Calculated properties

## CuCoMn3Zr (R3m, no. 160)
PBEsol+DMFT results
largest lasting magnetic moment of any d shell in the paramagnetic regime: 0.885 μB
max. d-shell μ_inst: 2.215 μB
mass enhancement m*/m: 1.916

## Pt2SeS (Fmmm, no. 69), -0.75% [100] uniaxial strain
r²SCAN results
lowest optical phonon frequency at Γ (imaginary shown as negative): 76.39 cm^-1

## rock-salt magnesium monoxide, applied [001]–[110] shear of +4.5%
GGA-PBEsol results
strain energy: 8.540 meV per atom
shear stress component: 6.501 GPa

## GaW2Ta (P4/mmm, no. 123), using the TaV2Ga cell parameters
GGA-PBEsol results
ρ_0λ within the basal plane: 12.86 10⁻¹⁶ Ω m²
ρ_0λ along c: 6.123 10⁻¹⁶ Ω m²

## InBPSb (R3m, no. 160)
LDA+SOC results
remark: doubtful: the gap is so narrow that the bands may be inverted
m_h* (harmonic average over directions): 0.115 m_0

## CdNbAu2 (P4/mmm)
BEEF-vdW results
remark: without LO-TO splitting
highest optical phonon frequency at Γ: 178 cm^-1

## AuPdAgMg (Pmmm, no. 47)
PET-OMAD-S (machine-learned potential) results
lowest optical phonon frequency at Γ (imaginary shown as negative): 105.3 cm^-1

## AgNiTi2 (P4/mmm, no. 123), using the Sc2NiAg cell parameters
HSE12s results
calculated energy band gap: 0.0 eV

## monoclinic InVO4 (C2/m)
r²SCAN results
lowest optical phonon frequency at Γ (imaginary shown as negative): 41.00 cm^-1

## La3SeS2 (P-3m1, no. 164)
r²SCAN results
ΔH_f: -2.4 eV atom⁻¹

## Cs4Br3I (Cmmm), on the lattice of Fr4Br3I
HSE results
calculated smallest direct gap: 4.874 eV

## OsTaLiSi (F-43m, no. 216)
SCAN results
m_e*: 0.32 m_0

## CuPt-ordered InAlP2 (R3m)
r²SCAN results
a-axis length: 4.018 Å
lattice parameter c: 19.73 Å
mass per unit volume: 3.681 g/cm³
⟨d_NN⟩: 2.410 Å
minimum distance from P to its nearest neighbors: 2.354 Å
distance from P to its farthest first-shell neighbor: 2.558 Å

## TcLiF6 (Fm-3m, no. 225)
AM05 results
DOS near E_F (about ±0.2 eV): 1.749 states/eV per atom
polycrystalline shear modulus in the Voigt-Reuss-Hill approximation: 14.60 GPa
Hill-averaged Young's modulus: 37.46 GPa
elastic modulus C11: 55.71 GPa
elastic modulus C12: 15.23 GPa
elastic modulus C44: 11.71 GPa

## AgBaSi3 (I4mm, no. 107)
r²SCAN results
mass per unit volume: 5.213 g/cm³
⟨d_NN⟩: 2.732 Å
a-axis length: 4.491 Å
lattice parameter c: 10.41 Å
average distance from the Ag site to its 5 nearest neighbors: 2.604 Å

## Zn2GeO4 (Cmmm)
GGA-PBEsol results
mean atomic volume: 10 A^3/atom
measured: Zn2GeO4 (R-3): volume 13.41 Å³/atom (diffraction)

## Ag2ScY (Fm-3m, no. 225)
SCAN results
ΔH_f: -0.4 eV atom⁻¹

## PtK2F4 (P4/mmm, no. 123)
PET-MAD-S 1.6 (machine-learned potential) results
bulk modulus K: 25 GPa

## Ba2Cu2In (Immm)
PBEsol+D3(BJ) results
DOS near E_F (about ±0.2 eV): 0.652 states/eV per atom

## Cd2SCl2 (P-3m1, no. 164)
rev-vdW-DF2 results
lowest optical phonon frequency at Γ (imaginary shown as negative): 62.57 cm^-1

## GaCd2NaSe4 (Pmn21, no. 31)
MACE-MPA-0+D3(BJ) (machine-learned potential) results
θ_D from elastic constants: 161.0 K

## AgBaSb (P63/mmc, no. 194)
r²SCAN results
mean atomic volume: 32 A^3/atom
measured: volume 30.99 Å³/atom (diffraction)

## AlGaP2 (C2/m, no. 12), at 0.5 GPa
r²SCAN results
a-axis length: 13.07 Å
lattice parameter b: 3.845 Å
lattice parameter c: 6.657 Å
mass per unit volume: 3.197 g/cm³
⟨d_NN⟩: 2.296 Å
minimum distance from Ga to its nearest neighbors: 2.384 Å

## ScSeF (C2/m)
LDA results
lowest optical phonon frequency at Γ (imaginary shown as negative): 89.69 cm^-1

## TiNbZr2Si4 (Pm, no. 6)
GGA-PBEsol results
mean atomic volume: 16 A^3/atom

## SrNb2O6 (Pbam)
GGA-PBEsol results
ΔH_f: -2.9 eV atom⁻¹

## NiMoGe2 (P4mm, no. 99)
MS-B86bl results
calculated energy band gap: 0.0 eV

## GaSbSe4 (P-42c, no. 112)
PET-OMat-S+D3(BJ) (machine-learned potential) results
bulk modulus K: 15 GPa

## ZrNi2B2 (I4/mmm)
SevenNet-l3i5 (machine-learned potential) results
ΔH_f: -0.7 eV atom⁻¹

## Ga2In4As3Sb3 (P3m1, no. 156), -0.5% [1-100] uniaxial strain
HISS results
mean atomic volume: 29 A^3/atom

## Ba3Lu4O9 (R32), +3.6% shear strain between [11-20] and [1-100]
DSH results
calculated smallest direct gap: 6.016 eV
measured: unstrained Ba3Lu4O9 (R3): band gap 5.64 eV (powder, diffuse reflectance)

## ZnHgSe2 (P3m1, no. 156)
Stillinger-Weber (force field) results
lowest optical phonon frequency at Γ (imaginary shown as negative): 34.90 cm^-1